First-principles data

crystal & symmetry & case & theory & remark & result & expt. \\
\hline
CuInSe$_{2}$ & Pmn2$_{1}$, orthorhombic & ε$_{biax}$ = -2% in the (010) plane & SevenNet-l3i5 (machine-learned potential) & - & E(ε) − E(0) 4.880 meV/atom; direction-averaged in-plane stress σ$_{ip}$ (positive for tension) -1.492 GPa & - \\
wurtzite SiGe & P63mc & -1.2% biaxial strain in the (11-20) plane & LAK & - & atomic volume 21.6 Å³/atom & - \\
LiSrMnF$_{6}$ & Cc, monoclinic & - & PBE+U & - & atomic volume 14.2 Å³/atom & - \\
Li$_{2}$Zn$_{2}$GaSb & Pm, monoclinic & ε$_{biax}$ = -1.2% in the (001) plane & SevenNet-l3i5 (machine-learned potential) & - & atomic volume 18.4 Å³/atom & - \\
TiPtSi$_{2}$ & Pm, monoclinic & - & GGA-PBEsol & - & lattice parameter a 5.592 Å; b lattice parameter 3.375 Å; lattice constant c 12.85 Å; mass density 8.191 g/cm^3; avg. NN distance r$_{NN}$ 2.489 Å; lattice angle β of the conventional cell 90.27 degrees & - \\
CuAlAsCl & R3m, rhombohedral & biaxially strained by +2.4% in the (0001) plane, cell otherwise fixed & PET-OMat-S (machine-learned potential) & - & E(ε) − E(0) 9.480 meV/atom; direction-averaged in-plane stress σ$_{ip}$ (positive for tension) 2.640 GPa & - \\
MgZnO$_{2}$ & R-3m, rhombohedral & - & LDA & doubtful: it includes the strain energy of another functional's geometry & total energy with respect to the Cm structure -13.66 meV/atom & - \\
NaI & Fm-3m & - & GGA-PBE & - & atomic volume 34.7 Å³/atom & volume = 33.90 Å³/atom (diffraction) \\
NbSiC$_{2}$ & P3m1, trigonal & - & GGA-PBE & - & C$_{33}$ 394.3 GPa; C$_{44}$ 40.56 GPa & - \\
Y$_{2}$CoGa$_{8}$ & P4/mmm, tetragonal & uniaxial strain ε = +2% along [001] & GGA-PBE & - & near-Fermi-level density of states (DOS, window half-width ≈ 0.4 eV) 0.369 states/eV per atom; E(ε) − E(0) 2.808 meV/atom; uniaxial stress (+ tensile, − compressive) 2.450 GPa & - \\
In$_{3}$Ga$_{2}$AlSb$_{6}$ & C222, orthorhombic & - & PET-OMAD-S (machine-learned potential) & - & atomic volume 31.6 Å³/atom & - \\
CuSe & F-43m, cubic & - & r²SCAN & - & near-Fermi-level density of states (DOS, window half-width ≈ 0.2 eV) 0.796 states/eV per atom; mean Fermi velocity ⟨v$_{F}$⟩ 5.348 10⁵ m/s; arithmetic mean of the Voigt and Reuss shear moduli 11.50 GPa; E$_{Hill}$ 32.86 GPa; C$_{11}$ 84.54 GPa; C$_{12}$ 73.09 GPa & - \\
wurtzite GaP & P63mc & -1.5% biaxial strain in the (0001) plane & TASK & - & directionally averaged hole effective mass (harmonic mean) 0.304 m0 & unstrained GaP (F-43m): hole mass = 0.67 m_e (300 K) \\
Zn$_{4}$Se$_{3}$Te & Cm, monoclinic & uniaxial strain ε = +2% along [010] & LDA & - & E(ε) − E(0) 2.287 meV/atom; uniaxial stress (+ tensile, − compressive) 1.573 GPa & - \\
SnGeO$_{4}$ & P2/c, monoclinic & biaxially strained by -3.6% in the (100) plane, cell otherwise fixed & r²SCAN & - & theoretical energy band gap 3.33 eV & - \\
HfGeO$_{4}$ & P-4m2, tetragonal & keeping the HfSnO$_{4}$ lattice & GGA-PBE & - & avg. NN distance r$_{NN}$ 2.003 Å; average of the 4 shortest interatomic distances from the Ge site 1.990 Å & - \\
Ni$_{2}$Ti$_{2}$N$_{3}$F$_{3}$ & R3, rhombohedral & - & GGA-PBE & - & lattice parameter a 5.173 Å; lattice constant c 14.86 Å; mass density 4.514 g/cm^3; avg. NN distance r$_{NN}$ 1.969 Å & - \\
Al8C3Si3 & Cm & - & GGA-PBE & - & atomic volume 15.9 Å³/atom & - \\
TaPtSe$_{4}$ & P2/m, monoclinic & - & r²SCAN+rVV10 & - & near-Fermi-level density of states (DOS, window half-width ≈ 0.2 eV) 0.556 states/eV per atom & - \\
MgCu2 & I4/mmm & +3% uniaxial strain along [100] & PET-MAD-S 1.6 (machine-learned potential) & - & atomic volume 13.9 Å³/atom & unstrained MgCu2 (Fd-3m): volume = 14.42 Å³/atom (diffraction) \\
LaCrP$_{3}$ & P6$_{3}$/mmc, hexagonal & - & GGA-PBE & - & maximum site-projected spin moment 1.440 μ_B & - \\
Sr2HfSnO6 & C2/m & at 12 GPa & GGA-PBE & doubtful & conduction-band effective mass 0.53 m0 & - \\
CuBiTe$_{2}$ & R3m, rhombohedral & - & PET-MAD-S 1.6 (machine-learned potential) & - & C$_{11}$ 33.58 GPa; C$_{12}$ 45.33 GPa; C$_{13}$ 33.79 GPa; C$_{33}$ 65.38 GPa; C$_{44}$ -68.58 GPa & - \\
BaSr2MgGe2O8 & P-3m1 & - & r²SCAN & doubtful & directionally averaged hole effective mass (harmonic mean) 1.763 m0 & - \\
Hg$_{4}$ZnS$_{5}$ & R3m, rhombohedral & ε$_{biax}$ = -0.8% in the (10-10) plane & PBE0+D3(BJ)-ATM & - & theoretical energy band gap 1.25 eV & - \\
PtNi$_{3}$ & P2/m, monoclinic & at 12 GPa & GGA-PBEsol & - & magnetic moment 0.48 μB per atom & Ni0.75Pt0.25 (alloy) at ambient pressure: saturation moment per atom = 0.44 μB \\
V$_{2}$WMoS$_{8}$ & Pmm2, orthorhombic & biaxially strained by +1.6% in the (010) plane, cell otherwise fixed & PBE+D3(BJ) & doubtful & near-Fermi-level density of states (DOS, window half-width ≈ 0.4 eV) 0.457 states/eV per atom & - \\
FeCoB$_{2}$ & Pmn2$_{1}$, orthorhombic & - & PET-OMat-S (machine-learned potential) & - & bulk modulus K 276 GPa & - \\
ZrTaSi$_{2}$ & P2$_{1}$/m, monoclinic & - & PET-OMat-S (machine-learned potential) & - & arithmetic mean of the Voigt and Reuss shear moduli 99.09 GPa; E$_{Hill}$ 248.3 GPa & - \\
MnFe$_{2}$Co & P2/m, monoclinic & ε$_{biax}$ = +1% in the (001) plane & PET-OMat-S (machine-learned potential) & - & atomic volume 11.5 Å³/atom & - \\
La2ScInO6 & P4/mmm & - & MACE-MPA-0 (machine-learned potential) & - & atomic volume 14.0 Å³/atom & - \\
GaNbO$_{4}$ & Cmmm, orthorhombic & ε$_{biax}$ = +0.5% in the (001) plane & HSE06@PBE & - & theoretical smallest valence-to-conduction band gap at the same k-point 3.461 eV & - \\